DFT (r2SCAN) gives CaInAlF6 (P312) a lattice parameter along the a axis of 5.573 Å, a cell length c of 5.644 Å, a mass density of 3.236 g/cm3, a mean nearest-neighbour (NN) spacing of 1.974 Å and a mean nearest-neighbor distance dNN(F) of 1.819 Å.
DFT (r2SCAN) predicts that hexagonal Sc-Pt-Zn compound ScPt2Zn3 (P6/mmm, hexagonal) (+0.5% biaxial strain in the (0001) plane) has a lattice parameter along the a axis of 5.128 Å, a cell length c of 4.272 Å, a mass density of 10.77 g/cm3, a mean nearest-neighbour (NN) spacing of 2.642 Å, a shortest Sc nearest-neighbour distance of 2.961 Å and a maximum first-shell bond length around scandium of 2.961 Å.
hybrid DFT (HSE06) predicts that Sr6Bi3IBr2 (C2/m) (+3% biaxial strain in the (001) plane) has a lattice parameter along the a axis of 8.717 Å, a cell length b of 15.09 Å, a cell length c of 7.957 Å, a mass density of 4.907 g/cm3, a mean nearest-neighbour (NN) spacing of 3.372 Å and a shortest Sr nearest-neighbour distance of 3.300 Å.
hybrid DFT (HSE06) predicts that orthorhombic cesium bismuth fluoride CsBi2F7 (Cmmm, orthorhombic) has a lattice parameter along the a axis of 7.308 Å, a cell length b of 11.97 Å, a cell length c of 4.554 Å, a mass density of 5.703 g/cm3, a mean nearest-neighbour (NN) spacing of 2.400 Å and a shortest F nearest-neighbour distance of 2.283 Å.
DFT (r2SCAN) gives trigonal Ni-Cu-Sn compound NiCuSn2 (P-3m1, trigonal) a lattice parameter along the a axis of 4.024 Å, a cell length c of 5.051 Å, a mass density of 8.432 g/cm3, a mean nearest-neighbour (NN) spacing of 2.566 Å and a Ni–neighbour distance averaged over the 8 closest atoms of 2.586 Å.
r2SCAN+D3(BJ) gives triclinic C2F6O3 (P-1, triclinic) a lattice parameter along the a axis of 4.742 Å, a cell length b of 7.378 Å, a cell length c of 7.863 Å, a mass density of 2.304 g/cm3, a mean nearest-neighbour (NN) spacing of 1.346 Å and a shortest O nearest-neighbour distance of 1.390 Å.
DFT (r2SCAN) gives orthorhombic Ta-Ru-Pt-Pd compound TaRuPtPd (Pmmm, orthorhombic) a lattice parameter along the a axis of 3.824 Å, a cell length b of 3.880 Å, a cell length c of 4.044 Å, a mass density of 16.15 g/cm3 and a mean nearest-neighbour (NN) spacing of 2.724 Å.
DFT (r2SCAN) predicts that PtAg3Zn4 (P4/mmm) has a lattice parameter along the a axis of 2.925 Å, a mass density of 10.67 g/cm3 and a mean nearest-neighbour (NN) spacing of 2.706 Å.
DFT (r2SCAN) gives orthorhombic niobium molybdenum silicide NbMo4Si (Amm2, orthorhombic) (+2% uniaxial strain along [001]) a lattice parameter along the a axis of 3.215 Å, a cell length b of 4.306 Å, a cell length c of 13.44 Å, a mass density of 9.010 g/cm3, a mean nearest-neighbour (NN) spacing of 2.686 Å and a shortest Si nearest-neighbour distance of 2.688 Å.
DFT (r2SCAN) gives SrLaIr (P3m1) a lattice parameter along the a axis of 4.247 Å, a cell length c of 6.974 Å, a mass density of 6.383 g/cm3 and a mean nearest-neighbour (NN) spacing of 2.877 Å.
hybrid DFT (HSE06) predicts that orthorhombic AgCNS (Pnnm, orthorhombic) (+0.75% biaxial strain in the (001) plane) has a lattice parameter along the a axis of 7.255 Å, a cell length b of 11.57 Å, a cell length c of 4.251 Å, a mass density of 3.088 g/cm3, a mean nearest-neighbour (NN) spacing of 1.546 Å and a shortest C nearest-neighbour distance of 1.158 Å. As measured, AgCNS (Pnnm) has a = 7.043, b = 11.219, c = 4.083 Å (diffraction, on the paper's own axes). As measured, unstrained AgCNS (C2/c) has a density of 3.746 g/cm³.
DFT (r2SCAN) predicts that Ti5In (P-62m) (+1% biaxial strain in the (0001) plane) has a lattice parameter along the a axis of 5.150 Å, a cell length c of 4.728 Å, a mass density of 5.415 g/cm3, a mean nearest-neighbour (NN) spacing of 2.915 Å, a shortest Ti nearest-neighbour distance of 2.909 Å and a maximum first-shell bond length around titanium of 2.992 Å.
DFT (r2SCAN) gives orthorhombic Hf-Zr-Ga compound Hf2ZrGa3 (Cmmm, orthorhombic) (+1.5% biaxial strain in the (001) plane) a lattice parameter along the a axis of 4.310 Å, a cell length b of 12.96 Å, a cell length c of 3.983 Å, a mass density of 9.812 g/cm3, a mean nearest-neighbour (NN) spacing of 2.921 Å and a shortest Zr nearest-neighbour distance of 2.934 Å.
r2SCAN+D3(BJ) gives HfSnPtSe6 (R3) (at 4.5 GPa) a lattice parameter along the a axis of 6.372 Å, a cell length c of 17.14 Å, a mass density of 7.986 g/cm3, a mean nearest-neighbour (NN) spacing of 2.548 Å, a shortest Hf nearest-neighbour distance of 2.650 Å and a maximum first-shell bond length around hafnium of 2.665 Å.
DFT (r2SCAN) predicts that monoclinic RuPSe (P21/c, monoclinic) (at 9 GPa) has a lattice parameter along the a axis of 5.834 Å, a cell length b of 5.865 Å, a cell length c of 5.923 Å, a mass density of 7.474 g/cm3, a mean nearest-neighbour (NN) spacing of 2.350 Å and a shortest Se nearest-neighbour distance of 2.349 Å. In experiments on RuPSe (arsenopyrite type, P21/c) at ambient pressure, the density is 7.14 g/cm³ (298 K, X-ray density).
DFT (r2SCAN) predicts that hexagonal calcium gold copper phosphide Ca2AuCuP2 (P-6m2, hexagonal) has a lattice parameter along the a axis of 4.150 Å, a cell length c of 7.920 Å, a mass density of 5.659 g/cm3, a mean nearest-neighbour (NN) spacing of 2.626 Å, a shortest P nearest-neighbour distance of 2.396 Å and a maximum first-shell bond length around phosphorus of 2.396 Å.
hybrid DFT (HSE06) gives monoclinic cadmium mercury zinc telluride Cd3HgZn2Te6 (Cm, monoclinic) (+2% biaxial strain in the (100) plane) a lattice parameter along the a axis of 19.38 Å, a cell length b of 4.626 Å, a cell length c of 9.260 Å, a mass density of 5.909 g/cm3, a mean nearest-neighbour (NN) spacing of 2.750 Å and a shortest Cd nearest-neighbour distance of 2.833 Å.
DFT (r2SCAN) predicts that monoclinic La2SbS (C2/m, monoclinic) has a lattice parameter along the a axis of 6.271 Å, a cell length b of 6.272 Å, a cell length c of 6.262 Å, a mass density of 5.820 g/cm3, a mean nearest-neighbour (NN) spacing of 3.131 Å and a S–neighbour distance averaged over the 6 closest atoms of 3.134 Å.
DFT (r2SCAN) predicts that rhombohedral Ga3AlP2Sb2 (R3m, rhombohedral) (+2.4% uniaxial strain along [11-20]) has a lattice parameter along the a axis of 4.111 Å, a cell length c of 40.15 Å, a mass density of 4.521 g/cm3, a mean nearest-neighbour (NN) spacing of 2.460 Å, a shortest Ga nearest-neighbour distance of 2.368 Å and a maximum first-shell bond length around gallium of 2.655 Å.
DFT (r2SCAN) gives SiO2 (Ibam) a lattice parameter along the a axis of 4.849 Å, a cell length b of 10.77 Å, a cell length c of 8.929 Å, a mass density of 2.568 g/cm3 and a mean nearest-neighbour (NN) spacing of 1.609 Å. In experiments on SiO2 (amorphous, fused quartz glass), the density is 2.2 g/cm³ (293 K).
DFT (r2SCAN) predicts that RbNa2H3 (Immm) has a lattice parameter along the a axis of 3.874 Å, a cell length b of 4.753 Å, a cell length c of 11.95 Å, a mass density of 2.029 g/cm3, a mean nearest-neighbour (NN) spacing of 2.412 Å and a Na–neighbour distance averaged over the 5 closest atoms of 2.331 Å.
DFT (r2SCAN) predicts that Ba3Ga3Ge2SbO14 (P321) has a lattice parameter along the a axis of 8.621 Å, a cell length c of 5.220 Å, a mass density of 5.497 g/cm3 and a mean nearest-neighbour (NN) spacing of 1.914 Å.
DFT (r2SCAN) predicts that orthorhombic calcium tin fluoride Ca3SnF2 (Cmcm, orthorhombic) (+1.6% biaxial strain in the (001) plane) has a lattice parameter along the a axis of 9.119 Å, a cell length b of 11.80 Å, a cell length c of 5.214 Å, a mass density of 3.279 g/cm3, a mean nearest-neighbour (NN) spacing of 2.471 Å and a shortest F nearest-neighbour distance of 2.293 Å.
HSE06+D3 gives orthorhombic F (Fmmm, orthorhombic) (at 1 GPa) (remark: doubtful: two programs disagree under rVV10) a lattice parameter along the a axis of 3.138 Å, a cell length b of 5.107 Å, a cell length c of 7.141 Å, a mean nearest-neighbour (NN) spacing of 1.388 Å, a shortest F nearest-neighbour distance of 1.388 Å and a maximum first-shell bond length around fluorine of 1.388 Å.
DFT (r2SCAN) gives trigonal Cd2Zn2SSe3 (P3m1, trigonal) a lattice parameter along the a axis of 4.111 Å, a cell length c of 13.59 Å, a mass density of 5.214 g/cm3 and a mean nearest-neighbour (NN) spacing of 2.478 Å.
r2SCAN+D3(BJ) gives monoclinic Zr3S3SeTe2 (Cm, monoclinic) (-1.5% biaxial strain in the (001) plane) a lattice parameter along the a axis of 6.296 Å, a cell length b of 10.89 Å, a cell length c of 6.996 Å, a mass density of 5.039 g/cm3, a mean nearest-neighbour (NN) spacing of 2.639 Å and a shortest Zr nearest-neighbour distance of 2.536 Å.
DFT (r2SCAN) gives LiGaO2 (I-42d) a lattice parameter along the a axis of 4.448 Å, a cell length c of 8.698 Å, a mass density of 4.195 g/cm3 and a mean nearest-neighbour (NN) spacing of 1.886 Å. Measurements on LiGaO2 (orthorhombic, Pna21) find a density of 4.175 g/cm³.
DFT (r2SCAN) predicts that monoclinic Sr2ZnO2Br2 (C2/m, monoclinic) (-0.5% biaxial strain in the (100) plane) has a lattice parameter along the a axis of 11.52 Å, a cell length b of 3.996 Å, a cell length c of 7.824 Å, a mass density of 4.699 g/cm3, a mean nearest-neighbour (NN) spacing of 2.360 Å and a shortest O nearest-neighbour distance of 1.792 Å.
DFT-PBEsol predicts that RbNa2As (Fm-3m) has a lattice parameter along the a axis of 7.480 Å, a mass density of 3.275 g/cm3 and a mean nearest-neighbour (NN) spacing of 3.239 Å.
DFT (r2SCAN) predicts that rhombohedral Ca2AuO2Br (R-3m, rhombohedral) (-3% biaxial strain in the (0001) plane) has a lattice parameter along the a axis of 3.683 Å, a cell length c of 29.16 Å, a mass density of 5.656 g/cm3, a mean nearest-neighbour (NN) spacing of 2.260 Å, a shortest O nearest-neighbour distance of 2.016 Å and a maximum first-shell bond length around oxygen of 2.213 Å.
r2SCAN+D3(BJ) gives rhombohedral Sb4S3SeTe2 (R3m, rhombohedral) a lattice parameter along the a axis of 4.044 Å, a cell length c of 57.75 Å, a mass density of 5.587 g/cm3 and a mean nearest-neighbour (NN) spacing of 2.824 Å.
DFT (r2SCAN) gives CoNi3Cu2Sn2 (Fmmm) a lattice parameter along the a axis of 7.079 Å, a cell length b of 7.600 Å, a cell length c of 7.651 Å, a mass density of 9.673 g/cm3, a mean nearest-neighbour (NN) spacing of 2.597 Å and a shortest Ni nearest-neighbour distance of 2.597 Å.